Compound & Space group & System & Functional & Remark & Result & measured \\
\hline
FeRhCu2 & P4/mmm & - & WC & - & D(E) averaged from about 0.2 eV below to about 0.2 eV above E$_F$ 0.800 states/eV per atom; Fermi-surface average of v$_F$ 2.983 10⁵ m/s; spin polarisation near the Fermi level -43.70 %; largest on-site spin moment 3.000 μB & - \\
tetragonal Cs3 Nb1 O4 & #121 & keeping the Rb$_3$NbO$_4$ lattice & r2SCAN meta-GGA & - & hole conductivity effective mass (directional harmonic mean) 1.961 m₀ & - \\
hexagonal H1 Ho1 S1 & #187 & - & BEEF-vdW & - & D(E) averaged from about 0.2 eV below to about 0.2 eV above E$_F$ 1.848 states/eV per atom; Fermi-surface average of v$_F$ 0.485 10⁵ m/s; spin polarisation near the Fermi level -92.47 %; largest on-site spin moment 3.727 μB & - \\
orthorhombic perovskite monostrontium ruthenate & - & - & rMS-RPBEl & - & D(E) averaged from about 0.4 eV below to about 0.4 eV above E$_F$ 0.823 states/eV per atom & - \\
LiTiSn2O6 & I4/m & - & v2-sregTM & - & D(E) averaged from about 0.2 eV below to about 0.2 eV above E$_F$ 0.242 states/eV per atom & - \\
In5BP4Sb2 & Pm & - & r²SCANh & - & calculated electronic band gap 0.7 eV & - \\
cubic Co2 Ge1 Mn1 & #225 & ε$_{biax}$ = +2% in the (111) plane, all other strains zero & HSE06 hybrid DFT & - & net magnetization 1.5 μB/atom & unstrained Co2 Ge1 Mn1 (Fm-3m): saturation moment per atom 1.28 μB \\
monoclinic Ag2 Cd1 Se3 Sn1 Te1 & #8 & - & r2SCAN meta-GGA & - & Hill-averaged shear modulus G$_H$ 12.94 GPa; Young's modulus (Voigt–Reuss–Hill average) 35.57 GPa; Hill-averaged Poisson ratio 0.374; speed of sound (longitudinal, polycrystalline) 3.350 km s⁻¹; v$_t$ (polycrystal) 1.503 km s⁻¹; Debye temperature from elastic wave velocities 163.6 K & - \\
orthorhombic carbon dioxide & #62 & Pna2_1 starting structure & r²SCAN+D3(BJ) & - & relative energy E$_{rel}$ (reference: Pnma structure) 0.00 meV atom⁻¹ & - \\
monoclinic Ga1 Mg1 & #12 & +0.8% uniaxial strain parallel to [001] & DFT-LDA & doubtful: the cells may differ in a second way, such as a distortion that only some of them made, so their differences needn't come from the stated change & D(E) averaged from about 0.2 eV below to about 0.2 eV above E$_F$ 0.378 states/eV per atom; Fermi-surface average of v$_F$ 10.26 10⁵ m/s & - \\
trigonal Ag1 Ba1 Cr1 Na1 O8 V2 & #156 & - & r2SCAN meta-GGA & - & D(E) averaged from about 0.4 eV below to about 0.4 eV above E$_F$ 0.314 states/eV per atom; spin polarisation near the Fermi level 75.90 %; largest on-site spin moment 3.139 μB & - \\
Mn2IrCo2PtAl2 & Imma & - & DFT (PBEsol) & - & ρ 10.95 g cm⁻³; ⟨d$_{NN}$⟩ 2.523 Å; lattice parameter a 5.950 Å; b-axis lattice constant 11.70 Å; unit-cell edge length c 5.829 Å; average Pt-site bond length (8 nearest neighbors) 2.553 Å & - \\
β-Li3N & P63/mmc & +4.5% shear strain between [11-20] and [1-100] & BLYP & - & hole conductivity effective mass (directional harmonic mean) 0.991 m₀; energy relative to the unstrained structure 1.807 meV atom⁻¹; tangential stress 1.352 GPa & - \\
tetragonal Cu4 Lu1 O8 Y1 & #82 & - & r2SCAN meta-GGA & - & D(E) averaged from about 0.4 eV below to about 0.4 eV above E$_F$ 0.240 states/eV per atom; spin polarisation near the Fermi level 87.62 %; largest on-site spin moment 0.322 μB & - \\
L12 TiPd3 & Pm-3m & -1.2% uniaxial strain along [111] & MACE-MPA-0 (machine-learned potential) & - & V/N 15 Å3/atom & unstrained TiPd3 (Pm-3m): volume 13.94 Å³/atom (diffraction) \\
tetragonal Pd5 Sn2 & #123 & - & r2SCAN meta-GGA & - & ΔH$_f$ -0.5 eV atom⁻¹ & - \\